In₃BiTa₄O₁₆ (space group P1, #1); r2SCAN; mean separation ⟨d⟩ between indium and its 7 closest neighbors 2.332 Å
La₂CF₂ (space group P-3m1, #164); r2SCAN; lowest zone-centre optic mode frequency (negative when imaginary) 90.55 1/cm
Ga₆Sb₃SeS₂ (space group C2/m, #12); PET-OMAD-S (machine-learned potential); Voigt–Reuss–Hill shear modulus 16.21 GPa; E_Hill 44.78 GPa; highest Gamma-point phonon wavenumber of the calculated cell 176.3 1/cm; ν_H 0.381; speed of sound (longitudinal, polycrystalline) 3.701 km s⁻¹; aggregate shear-wave velocity V_S 1.621 km s⁻¹
Ta3Ag (space group Pm-3n); HSE12; mean atomic volume 17.8 Å³ per atom
SrAlSnH (space group P3m1); r2SCAN+D3(BJ); calculated E_gap 0.89 eV
TiNiPd2 (space group P4/mmm); HISS; mean atomic volume 13.5 Å³ per atom
tungsten digermanide (WGe₂) (space group I4/mmm, #139), +2% biaxial strain in the (001) plane; r2SCAN; DOS near E_F (about ±0.2 eV) 0.186 states/eV per atom; average electron speed at the Fermi level 4.369 10⁵ m/s; ΔE vs. the undeformed cell 15.27 meV per atom; average in-plane stress (σ_xx + σ_yy)/2 (tensile > 0) 7.887 GPa
Rb₂AsOF₅ (space group I4mm, #107); r2SCAN (remark: without LO-TO splitting); highest-frequency Γ mode without LO–TO splitting 874 1/cm
ZnAu₂Sn (space group Fm-3m, #225); r2SCAN+rVV10; mean atomic volume 18.6 Å³ per atom
CsKMg₂As₂ (space group P4mm, #99); ωB97X; mean atomic volume 29.8 Å³ per atom
K₄NiP₂S₈ (space group P-1, #2); PBEsol (remark: doubtful); CBM effective mass 2.22 m_0
Ba2NbSnO6 (space group P4/mmm); MACE-MPA-0 (machine-learned potential); Voigt–Reuss–Hill shear modulus 74.51 GPa; E_Hill 181.9 GPa; C11 221.6 GPa; C12 58.55 GPa; C13 52.45 GPa; C33 207.1 GPa
Mg₂Rh (space group C2/c, #15); r2SCAN; mean atomic volume 16.4 Å³ per atom
FrCsAgTlCl₆ (space group F-43m, #216); r2SCAN+rVV10+SOC; enthalpy of formation -1.53 eV per atom
Cs₂Rb₂Mg₃CdP₄ (space group Fmm2, #42); PBEsol; B_0 24 GPa
LiSnAs (space group R-3m), -3% biaxial strain in the (10-10) plane, other dimensions held; r2SCAN; lowest zone-centre optic mode frequency (negative when imaginary) 67.34 1/cm
gallium niobate (GaNbO₄) (space group F-43m, #216); PBEsol; lowest zone-centre optic mode frequency (negative when imaginary) 27.22 1/cm; direction-averaged optical dielectric constant 2.460; n_∞ (orientational average) 1.568; n_e − n_o 0.000
AlTiPt6 (space group P4/mmm); HSE06; B_0 255 GPa
ScZrIr₂ (space group P4/mmm, #123); HISS+SOC; calculated E_gap 0.00 eV
TiWGe (space group P4/nmm, #129); HSE06; mean atomic volume 15.2 Å³ per atom
MnFePtGa (space group F-43m, #216); HSE06 (remark: doubtful); lowest zone-centre optic mode frequency (negative when imaginary) -157.7 1/cm
Rb₂PdF₃I (space group Amm2, #38); rSCAN; calculated E_gap 0.96 eV
BeCdO2 (space group Pmn21); PET-MAD-S 1.6 (machine-learned potential) (remark: without LO-TO splitting); highest-frequency Γ mode without LO–TO splitting 844 1/cm
Hg₃Zn₃S₄Te₂ (space group Cm, #8); optB88-vdW; enthalpy of formation -0.49 eV per atom
CdHgZn2S4 (space group Cm); GLLB-SC; calculated direct gap E_g,dir 1.994 eV
Na2ZnO2 (space group I4/mmm); HSE06; enthalpy of formation -1.34 eV per atom; vs measured: Na2ZnO2 (phase not stated): formation enthalpy = -188 kcal/mol, or -1.63 eV/atom (298 K)
CoGe2N2S2 (space group C2/m), at 2 GPa; HSE06; DOS near E_F (about ±0.2 eV) 0.267 states/eV per atom
Co₄Sb₄TeSe₃ (space group R3, #146); vdW-DF; CBM effective mass 2.20 m_0
2H-copper aluminum oxide, at 12 GPa; r2SCAN (remark: without LO-TO splitting); highest-frequency Γ mode without LO–TO splitting 915 1/cm; vs measured: CuAlO2 (delafossite, R-3m) at ambient pressure: highest zone-centre phonon = 767 cm⁻¹ (powder, Raman spectroscopy)
Ba₂AuP (space group R-3m, #166); QSGW; calculated direct gap E_g,dir 1.653 eV
orthorhombic lanthanum tantalate; HSE06; calculated E_gap 4.94 eV
RbLiBr2 (space group Immm); WC; mean atomic volume 31.0 Å³ per atom; vs measured: RbLiBr2 (Cmcm): volume = 31.56 Å³/atom (diffraction)